Hg4 Mg1 S1 Te4 (space group I-4m2), at 4.5 GPa / r2SCAN / cell volume per atom: 30 A^3/atom
intermetallic Ta2NbV3Mn6 (space group Cmmm), +3% biaxial strain in the (010) plane, other dimensions held / BLYP / electronic DOS in a window of about ±0.4 eV centered on the Fermi energy: 0.575 states/eV per atom
Li2ZnF4 (space group I4/mmm) / HSE06 / calculated band-gap energy: 6.6 eV
intermetallic KMgBi (space group P4/nmm), at 2 GPa / HSE06 / cell volume per atom: 31 A^3/atom
rutile-type chromium dioxide / PBEsol+U (remark: not the ground state) / electronic DOS in a window of about ±0.2 eV centered on the Fermi energy: 0.213 states/eV per atom / largest local magnetic moment (spin contribution): 2.076 μB
B1 C2 Zr6 (space group P-31m) / rMS-RPBEl / cell volume per atom: 18 A^3/atom
silver cadmium aluminum sulfide AgCd2AlS4 (space group I-42m) / PET-MAD-S 1.6 (machine-learned potential) / ΔH_f: -0.9 eV/atom
NiAs-type NbS (space group P63/mmc), +1.5% biaxial strain in the (10-10) plane / vdW-DF3-opt1 / cell volume per atom: 16 A^3/atom; vs lab value: unstrained NbS (P63/mmc): volume 15.42 Å³/atom (diffraction)
half-Heusler MgAuSn / HISS / lowest zone-center optical phonon frequency (negative if imaginary): 131.7 cm-1
Be4 Se1 Te3 (space group Amm2) / PBEsol / cell volume per atom: 22 A^3/atom
In3AlP3Sb (space group Pmm2), +3% biaxial strain in the (100) plane, other dimensions held / r2SCAN / strain energy per atom: 21.65 meV per atom / mean in-plane normal stress in the tension-positive convention: 4.091 GPa
intermetallic CaNi2AgZn2 (space group P-3m1) / PBEsol / electronic DOS in a window of about ±0.2 eV centered on the Fermi energy: 0.506 states/eV per atom